{"compound": "IrMnZr", "space_group": "Imma, orthorhombic", "method": "DFT-r2SCAN", "modulus of rigidity [GPa]": 96, "elastic modulus [GPa]": 245}
{"compound": "NbNi4", "space_group": "I4/m, tetragonal", "method": "DFT-r2SCAN", "volume per atom [A^3/atom]": 11.8}
{"compound": "manganese gallium nitride", "space_group": "R-3m, rhombohedral", "method": "revTPSS", "total magnetic moment per atom [μ_B/atom]": 0.00}
{"compound": "Ga8P8SSe31(1-11) surface", "space_group": "P1, triclinic", "method": "r²SCAN+rVV10", "γ_surf [J/m^2]": 0.18}
{"compound": "TaCoNi2", "space_group": "Amm2", "system": "(011) surface", "method": "DFT-r2SCAN", "γ_surf [J/m^2]": 2.58}
{"compound": "Ge2MgNi2(001) surface", "space_group": "Cmcm, orthorhombic", "system": "slab: large", "method": "RPBE", "RPBE adsorption energy of CH [eV]": 2.94}
{"compound": "Ga2GeS4", "space_group": "C2/m, monoclinic", "method": "a search for surface states (r²SCAN)", "remark": "a learned potential puts a cut that couldn't be used 0.13 J/m² lower; the crystal distorts in a learned potential", "calculated surface electronic gap from a semilocal exchange-correlation functional [eV]": 0.22}
{"compound": "F8GeSn2", "space_group": "C2/m, monoclinic", "method": "r²SCAN+rVV10", "formation energy per atom [eV/atom]": -2.56}
{"compound": "NiAs-type zirconium monotelluride", "space_group": "P6_3/mmc, hexagonal", "method": "r²SCAN+D4", "total magnetic moment per atom [μ_B/atom]": 0.00}
{"compound": "Fe5SiB2", "space_group": "I4/mcm", "system": "interstitial P", "method": "DFT-r2SCAN", "remark": "with one B atom pushed out of its site", "lattice volume expansion due to a single phosphorus interstitial [Å3]": 10.7}
{"compound": "K2S3Sn2", "space_group": "I2_13, cubic", "method": "G0W0 from r²SCAN (with r²SCAN's spin-orbit coupling added)", "calculated min. direct gap (G0W0, incl. SOC) [eV]": 1.90, "calculated ΔE_g (direct minus fundamental, SOC-corrected G0W0) [eV]": 0.00}
{"compound": "LaRh3", "space_group": "P6_3/mmc, hexagonal", "method": "DFT-r2SCAN", "formation energy per atom [eV/atom]": -0.56}
{"compound": "Ge4La3Pd4", "space_group": "Immm, orthorhombic", "method": "DFT-r2SCAN", "formation energy per atom [eV/atom]": -0.97}
{"compound": "SrUF6", "space_group": "Fm-3m", "system": "(100) surface", "method": "r²SCAN+rVV10", "γ_surf [J/m^2]": 0.28}
{"compound": "Ba3Nb5O15", "space_group": "P4/mbm", "method": "r²SCAN+rVV10, for its lowest face", "specific surface energy [J/m^2]": 1.23, "Φ [eV]": 2.64}
{"compound": "BMg", "space_group": "R-3m, rhombohedral", "method": "DFT-r2SCAN", "formation energy per atom [eV/atom]": -0.13}
{"compound": "V2WO6", "space_group": "P42/mnm", "method": "DFT-r2SCAN", "ρ [g/cc]": 6.69, "signed distance to the hull of all other phases (positive above) [meV per atom]": -20, "E_coh per atom [eV/atom]": 6.36, "measured": "density 6.64 g/cm³ (trirutile, powder, X-ray density)"}
{"compound": "ScTi2N2", "space_group": "R-3m", "system": "(01-15) surface", "method": "RPBE", "RPBE-calculated nitrogen adsorption energy ΔE_N* [eV]": -2.50}
{"compound": "Cd2CuGaTe4", "space_group": "I-42m, tetragonal", "method": "an optimally tuned hybrid (PBE-based)", "tuned fraction of short-range exact exchange [%]": 32.1, "Wannier spread Ω of the orbital used for tuning [Å²]": 3.44}
{"compound": "Ge4Ir4La3", "space_group": "Immm, orthorhombic", "method": "r²SCAN+rVV10", "formation energy per atom [eV/atom]": -0.91}
{"compound": "ordered In0.5Ga0.5N", "space_group": "I-42d, tetragonal", "method": "r²SCAN+rVV10", "volume per atom [A^3/atom]": 13.2}
{"compound": "Na3ScBr6", "space_group": "P-31c", "system": "gap: HSE06", "method": "the Bethe-Salpeter equation (on r²SCAN's bands)", "S_1 exciton binding energy (BSE) [eV]": 1.768, "energy of the first bright exciton relative to the lowest singlet exciton [meV]": 281, "offset above S_1 of the lowest singlet exciton that is not optically dark [meV]": 0.000, "first bright exciton's total oscillator strength [per nm³]": 0.23, "first bright exciton's oscillator strength in its most strongly absorbed polarisation [per nm³]": 0.3, "singlet–triplet energy gap ΔE_ST [meV]": 102.2}
{"compound": "C64O64PbRu15", "space_group": "C2/m, monoclinic", "method": "DFT-HSE06", "calculated direct band gap [eV]": 1.28, "calculated band gap with SOC [eV]": 1.15}
{"compound": "Cu3IO4", "space_group": "Fm-3m", "method": "DFT-r2SCAN", "ρ [g/cc]": 6.33, "signed distance to the hull of all other phases (positive above) [meV per atom]": 34, "E_coh per atom [eV/atom]": 3.63}
{"compound": "CuO3Ta", "space_group": "C2/m, monoclinic", "system": "temperature: 1600", "method": "PET-MAD, by classical dynamics", "average linear CTE (300–1600 K, MD with a universal MLIP) [10⁻⁶/K]": 3.5}
{"compound": "scheelite-type dysprosium niobate", "method": "HSE06 with spin-orbit coupling where it matters, over all directions", "remark": "without spin-orbit coupling", "electron effective mass m* [m0]": 2.94}
{"compound": "BaBi2O4", "space_group": "C2/m", "method": "DFT-HSE06", "calculated direct band gap [eV]": 3.73, "calculated band gap with SOC [eV]": 3.56}
{"compound": "AgCd2GaTe4", "space_group": "I-4", "method": "r²SCAN+rVV10", "calculated bandgap energy [eV]": 0.80}
{"compound": "Ag2ScSn", "space_group": "P4/mmm, tetragonal", "system": "neutral V_Sn", "method": "DFT-r2SCAN", "ΔM_tot per vacancy [μB]": 0.00}
{"compound": "V5Ge3", "space_group": "P63/mcm", "method": "r²SCAN+rVV10", "volume per atom [A^3/atom]": 14.2, "measured": "volume 14.23 Å³/atom (diffraction)"}
{"compound": "Ca3Ga2O6(101) surface", "space_group": "I4/mmm, tetragonal", "method": "DD-RSH-CAM, as a correction to r²SCAN", "E_vac − E_CBM (DD-RSH-CAM) [eV]": 1.88, "DD-RSH-CAM ionization potential of the most stable surface [eV]": 6.67}
{"compound": "Ta5NbC6", "space_group": "C2/m", "method": "DFT-PBEsol", "bulk modulus K [GPa]": 341}